First-principles data

## NiMo₂ intermetallic (I4/mmm, no. 139)
PBEsol results
average volume per atom: 13.9 A^3/atom

## CdTiO2Te (P4/mmm)
PBEsol results
ΔH_f: -1.46 eV atom⁻¹

## hafnium zirconium nitride HfZrN₂ (C2/m, no. 12)
PBE results
lattice parameter a: 10.75 Å
unit-cell parameter b: 3.226 Å
c-axis length: 11.16 Å
density ρ: 10.38 g/cm³
⟨d_NN⟩: 2.267 Å

## magnesium copper tungsten oxide MgCuW₂O₈ (P2, no. 3)
PBEsol results
average volume per atom: 10.8 A^3/atom

## MgCd₃S₂Se₂ (Cm, no. 8), (001)-plane biaxial strain: -3%, cell clamped out of plane
HSE06@PBE results
calculated electronic band gap: 2.03 eV

## AlBNP (P3m1)
PBE results
remark: without LO-TO splitting
highest phonon wavenumber at q = 0 (without LO–TO splitting): 827 cm-1

## Hf₃SiGe₂O₁₂ (P2, no. 3)
PBEsol results
remark: doubtful: it includes the strain energy of another functional's geometry
ΔH_f: -2.57 eV atom⁻¹

## gallium yttrium nitride GaYN₂ (P3m1, no. 156)
SevenNet-0+D3(BJ) (machine-learned potential) results
remark: doubtful: it relaxed to a cell whose proportions differ from the given one's by over 8%
lowest optical phonon frequency at Γ (imaginary shown as negative): 121.1 cm-1

## LiSbTe₂ (Fd3̄m, no. 227)
PET-OMat-S (machine-learned potential) results
average volume per atom: 28.8 A^3/atom

## silver gold nitride AgAu₂N (P4/mmm, no. 123)
HSE06 results
calculated lowest direct bandgap: 1.102 eV

## antifluorite Mg₂Sn
r2SCAN results
average volume per atom: 25.6 A^3/atom
expt.: volume 25.80 Å³/atom (diffraction)

## bismuth telluride Bi₂Te (P3̄m1, no. 164), +0.75% (0001) biaxial strain
PBE results
lattice parameter a: 4.470 Å
c-axis length: 24.74 Å
density ρ: 8.463 g/cm³
⟨d_NN⟩: 3.144 Å
minimum distance from Bi to its nearest neighbors: 3.098 Å
longest Bi–neighbour distance in the first coordination sphere: 3.482 Å

## InGaAlP3 (P3m1)
PBE results
S-wave velocity of the polycrystalline material: 3.327 km s⁻¹
Debye temperature (elastic): 389.1 K

## ScVH2 (Pmmm)
PBE results
electronic DOS in a window of about ±0.2 eV centered on the Fermi energy: 0.592 states/eV per atom

## indium aluminum oxide In₃AlO₆ (R3, no. 146), +0.5% (112̄0) biaxial strain
r2SCAN results
average electron effective mass: 0.23 mₑ

## SiGe (Imm2)
PBE results
lowest optical phonon frequency at Γ (imaginary shown as negative): 98.96 cm-1

## β1-PdZn
MS2 results
average volume per atom: 13.7 A^3/atom
expt.: volume 14.06 Å³/atom (diffraction)

## niobium tungsten telluride NbWTe₄ (P6̄m2, no. 187), uniaxial [11̄00] strain of +2.4%
rev-vdW-DF2 results
average volume per atom: 26.3 A^3/atom

## Cu2InGaO4 (Pnnm), +2% biaxial strain in the (100) plane
PBE results
remark: doubtful: the gap is so narrow that the bands may be inverted
hole effective mass m_h* harmonically averaged over directions: 2.502 mₑ

## stannite Ag₂ZnSnS₄
HSE06@PBE results
calculated lowest direct bandgap: 1.302 eV

## 3R-MoSSe (R3m), +3% uniaxial strain along [11-20]
GFN1-xTB (tight binding) results
remark: without LO-TO splitting
highest phonon wavenumber at q = 0 (without LO–TO splitting): 359 cm-1
expt.: MoSSe (P3m1): highest zone-centre phonon 442 cm⁻¹ (film, 1 layer, 10 K, Raman)

## niobium molybdenum carbide Nb₃Mo₃C₄ (P4mm, no. 99)
MACE-MPA-0 (machine-learned potential) results
G_H: 130.6 GPa
VRH Young's modulus: 345.4 GPa
C11: 508.8 GPa
C12: 253.7 GPa
C13: 221.0 GPa
C33: 510.1 GPa

## TaW₂ intermetallic (Fmmm, no. 69)
EAM (force field) results
lowest optical phonon frequency at Γ (imaginary shown as negative): 87.20 cm-1

## CoVO4 (Cmmm)
MACE-MPA-0 (machine-learned potential) results
compression modulus: 110 GPa

## LaBiAl2O6 (R32), -1% biaxial strain in the (0001) plane
r2SCAN results
average volume per atom: 10.7 A^3/atom

## SnPtTe4 (P-3m1)
rVV10 results
lowest optical phonon frequency at Γ (imaginary shown as negative): 30.80 cm-1

## Ag₂PdSn intermetallic (Pm, no. 6), +1% (001) biaxial strain
PBE results
average volume per atom: 18.4 A^3/atom

## zirconium titanium silicide ZrTi₃Si₄ (Pm, no. 6)
PET-MAD-S 1.6 (machine-learned potential) results
compression modulus: 136 GPa

## scandium iron oxide ScFeO₃ (R3c, no. 161)
PET-OMat-S (machine-learned potential) results
remark: without LO-TO splitting
highest phonon wavenumber at q = 0 (without LO–TO splitting): 623 cm-1

## Ca₆As₂Cl₃Br₃ (Pmmm, no. 47)
PET-OMAD-S (machine-learned potential) results
compression modulus: 39 GPa

## Nb₄CN₃ (Pm3̄m, no. 221)
PBEsol results
calculated electronic band gap: 0.00 eV

## magnesium zinc gallium oxide MgZnGa₄O₈ (F4̄3m, no. 216), in the MgZnIn₄O₈ lattice
BLYP results
calculated lowest direct bandgap: 1.590 eV
expt.: unstrained Zn0.5Mg0.5Ga2O4 (alloy, spinel, Fd-3m): optical gap 4.75 eV (single crystal, 298 K, direct, from α² extrapolation, optical absorption)